[r2SCAN+rVV10] Tl2AsHSe4 (space group P1): volume = 26.0 Å³ per atom
[r2SCAN+U+rVV10] NaSn2VCl8 (space group P2/m): volume = 26.2 Å³ per atom
[r²SCAN] intermetallic Mg2Ni2Sn (space group C2/c): volume = 16.6 Å³ per atom
[r²SCAN] Ni8AlAs2 (nickel aluminum arsenide) (space group Immm): volume = 11.6 Å³ per atom
[r²SCAN] Ni4CuZn2 (space group Immm): volume = 11.5 Å³ per atom
[r²SCAN] La2NiPtSi4 (lanthanum nickel platinum silicide) (space group Amm2): volume = 18.9 Å³ per atom
[r²SCAN] intermetallic Ni4RhPt5 (space group P4/mmm): volume = 13.4 Å³ per atom
[r2SCAN+rVV10] Ag2PuBr6 (space group P21/c): volume = 28.7 Å³ per atom
[r²SCAN] intermetallic Sc5Au3 (space group P6_3/mcm): volume = 20.7 Å³ per atom
[r²SCAN] Y2ReB6 (yttrium rhenium boride) (space group Pbam): volume = 10.8 Å³ per atom [experiment: volume = 10.81 Å³/atom (diffraction)]
[r²SCAN] intermetallic La2PdAu3In4 (space group P-4m2): volume = 23.9 Å³ per atom
[r²SCAN] intermetallic Ru3Pt2 (space group C2/m): volume = 14.2 Å³ per atom
[r²SCAN] Ta5W4Fe (space group P4/mmm): volume = 16.4 Å³ per atom
[r2SCAN+rVV10] C13H12BrCl2NO5 (space group P-1): volume = 10.8 Å³ per atom
[r²SCAN] intermetallic ZrIr2Zn (space group P4/mmm): volume = 15.5 Å³ per atom
[r2SCAN+U] MgMnVF6 (magnesium manganese vanadium fluoride) (space group P4_2nm): volume = 12.2 Å³ per atom